First-principles data

C₂HgN₂ (space group I-42d, tetragonal) | HSE06+D3 | volume: 21 Å3/atom; vs expt.: volume 20.64 Å³/atom (diffraction)
ZrCrSb (space group Pnma) | r²SCAN+rVV10 | largest on-site spin moment: 3.403 Bohr magnetons
GeSi₂C₂ (space group R3m, rhombohedral) | r²SCAN+rVV10 | volume: 13 Å3/atom
ZrTi₅ (space group Amm2, orthorhombic) | r2SCAN | mass per unit volume: 4.974 g cm⁻³ | avg. NN distance r_NN: 2.907 Å | length of lattice vector a: 4.720 Å | unit cell dimension b: 3.003 Å | c lattice constant: 15.57 Å | average distance from the Zr site to its 14 nearest neighbors: 3.164 Å